{"formula": "MoWS4", "case": "two-dimensional crystal", "xc": "GGA-PBE", "computed band gap [eV]": 1.71}
{"formula": "SnCu3CdSiO8", "sg": "R3m, no. 160", "xc": "GGA-PBEsol", "volume [Å^3/atom]": 11.2}
{"formula": "tetragonal zirconium oxide", "case": "uniaxial strain ∥ [001]: +0.5%", "xc": "PW91", "m_e* [m_0]": 0.78}
{"formula": "Hg6S3Se2Te", "sg": "P3m1, no. 156", "xc": "SCAN", "computed band gap [eV]": 0.00}
{"formula": "TiHfN2", "sg": "P-6m2, no. 187", "xc": "GGA-PBEsol", "remark": "doubtful", "avg. Fermi velocity v_F [10⁵ m/s]": 4.265}
{"formula": "ZnMg3O4", "sg": "Pm-3m, no. 221", "case": "biaxial ε_∥ = +0.8%, (001) plane", "xc": "rigid-ion Morse (force field)", "volume [Å^3/atom]": 9.5}
{"formula": "BiTaN2Cl2", "sg": "Cmmm", "xc": "GGA-PBE", "remark": "doubtful: the k-mesh, or the interpolation on it, may be too coarse", "DOS within ~0.2 eV of E_F [states/eV per atom]": 0.197}
{"formula": "GaGe2SbS5", "sg": "P3m1, no. 156", "xc": "rev-vdW-DF2", "ρ [g/cm^3]": 4.423, "average nearest-neighbor distance [Å]": 2.607, "a-axis lattice constant [Å]": 3.767, "lattice constant c [Å]": 15.19, "first-shell ⟨d⟩ at the S site [Å]": 2.675}
{"formula": "zinc metasilicate (ZnSiO3)", "sg": "Ibam, no. 72", "case": "starting from the Ibam structure", "xc": "LDA", "E_form [eV atom⁻¹]": -2.44, "experimental value": "ZnSiO3 (phase not stated): formation enthalpy -1232 kJ/mol (298 K)"}
{"formula": "cubic dimagnesium stannide", "xc": "r²SCAN", "remark": "doubtful: the gap is so narrow that the bands may be inverted", "directionally averaged hole effective mass (harmonic mean) [m_0]": 0.186, "experimental value": "hole mass 1.3 m_e (CaF2 type, single value for the two degenerate upper valence bands)"}
{"formula": "WAl3N4", "sg": "P2/m", "xc": "GGA-PBE", "volume [Å^3/atom]": 9.2}
{"formula": "Al2TlP3", "sg": "I-4m2, no. 119", "xc": "GGA-PBE", "remark": "without LO-TO splitting", "highest phonon wavenumber at q = 0 (without LO–TO splitting) [1/cm]": 411}
{"formula": "GeBi2Te4", "case": "two-dimensional crystal, uniaxial strain of +1.6% in the sheet plane, transverse to the shortest primitive vector", "xc": "GGA-PBE", "average nearest-neighbor distance [Å]": 3.050, "out-of-plane distance between the outermost atoms [Å]": 10.99, "shortest center-to-vertex distance in the Ge coordination polyhedron [Å]": 3.026, "longest Ge bond length in the first coordination shell [Å]": 3.042, "resulting in-plane strain in the transverse direction [%]": -0.338}
{"formula": "NiCoGe2", "sg": "Pmn2_1, no. 31", "case": "biaxial ε_∥ = +2%, (001) plane", "xc": "LDA", "volume [Å^3/atom]": 12.7}
{"formula": "PtSn4", "sg": "Ccce", "case": "+1.5% biaxial strain in the (001) plane", "xc": "LDA", "a-axis lattice constant [Å]": 6.472, "lattice parameter b [Å]": 11.46, "lattice constant c [Å]": 6.299, "ρ [g/cm^3]": 9.526, "average nearest-neighbor distance [Å]": 2.778, "shortest center-to-vertex distance in the Pt coordination polyhedron [Å]": 2.778, "experimental value": "PtSn4 (Ccce): a = 6.426, b = 11.381, c = 6.397 Å (diffraction, on the paper's own axes)"}
{"formula": "Zr3NbO8", "sg": "P-4m2, no. 115", "case": "(001) plane strained biaxially by -3%, remaining dimensions unchanged", "xc": "GGA-PBEsol", "mean in-plane stress (negative in compression) [GPa]": -21.03}
{"formula": "rock-salt titanium mononitride", "sg": "Fm-3m, no. 225", "xc": "RPBE", "remark": "without LO-TO splitting", "highest phonon wavenumber at q = 0 (without LO–TO splitting) [1/cm]": 488}
{"formula": "alpha-cristobalite silicon dioxide", "sg": "P4_12_12, no. 92", "case": "(001) plane strained biaxially by +1.5%, remaining dimensions unchanged", "xc": "GGA-PBEsol", "remark": "doubtful", "wavenumber of the lowest-lying optical phonon at the Brillouin zone centre (negative if imaginary) [1/cm]": 29.60}
{"formula": "SnHfO4", "sg": "Cmmm, no. 65", "case": "uniaxial strain ∥ [001]: +0.5%", "xc": "GGA-PBE", "computed band gap [eV]": 2.13}
{"formula": "NbTaO5", "sg": "P2/m, no. 10", "case": "biaxial ε_∥ = +0.5%, (100) plane", "xc": "GGA-PBEsol", "directionally averaged hole effective mass (harmonic mean) [m_0]": 1.757, "elastic strain energy [meV per atom]": 0.497, "mean in-plane stress (negative in compression) [GPa]": 1.626}
{"formula": "MoCrCN", "sg": "Cm, no. 8", "xc": "MACE-MPA-0 (machine-learned potential)", "B_0 [GPa]": 232}
{"formula": "NbTaP2", "sg": "P-6, no. 174", "xc": "GGA-PBE", "DOS within ~0.4 eV of E_F [states/eV per atom]": 0.405}
{"formula": "zinc tetraphosphide (ZnP4)", "sg": "P4_12_12, no. 92", "xc": "GGA-PBEsol", "volume [Å^3/atom]": 17.7}
{"formula": "GaAl2P3", "sg": "Imm2, no. 44", "xc": "GFN1-xTB (tight binding)", "volume [Å^3/atom]": 21.7}
{"formula": "HfTaW4", "sg": "F-43m", "xc": "SevenNet-l3i5 (machine-learned potential)", "volume [Å^3/atom]": 18.0}
{"formula": "SnCdSe2Te", "sg": "R3m, no. 160", "xc": "rVV10", "DOS within ~0.2 eV of E_F [states/eV per atom]": 0.465}
{"formula": "Ag3AuO2", "sg": "R-3m, no. 166", "case": "pressurized to 7.5 GPa", "xc": "GGA-PBEsol", "a-axis lattice constant [Å]": 5.840, "lattice constant c [Å]": 9.464, "ρ [g/cm^3]": 9.849, "average nearest-neighbor distance [Å]": 2.015, "⟨d⟩ from the Au site to its 2 NNs [Å]": 1.971}
{"formula": "Nb4ZrN5", "sg": "Immm", "xc": "GGA-PBE", "volume [Å^3/atom]": 11.0}
{"formula": "AlScN2", "sg": "R-3m, no. 166", "case": "biaxial ε_∥ = +3.6%, (10-10) plane", "xc": "LDA", "remark": "doubtful", "m_e* [m_0]": 0.39}
{"formula": "cubic perovskite BZO", "case": "P4mm before relaxation", "xc": "GGA-PBE", "remark": "without LO-TO splitting", "highest phonon wavenumber at q = 0 (without LO–TO splitting) [1/cm]": 469, "experimental value": "highest zone-centre phonon 516 cm⁻¹ (cubic perovskite, single crystal, infrared reflectivity with Kramers-Kronig analysis)"}
{"formula": "NiPdPt2Ge4", "sg": "Pm, no. 6", "case": "pressurized to 3 GPa", "xc": "GGA-PBE", "volume [Å^3/atom]": 15.7}
{"formula": "HfSiO4", "sg": "F-43m", "case": "-3.6% uniaxial strain along [111]", "xc": "GGA-PBEsol", "a-axis lattice constant [Å]": 8.177, "ρ [g/cm^3]": 3.293, "average nearest-neighbor distance [Å]": 1.668, "shortest center-to-vertex distance in the O coordination polyhedron [Å]": 1.620, "longest O bond length in the first coordination shell [Å]": 1.625, "average transverse strain [%]": 1.327, "experimental value": "unstrained HfSiO4 (phase not stated): density 6.97 g/cm³"}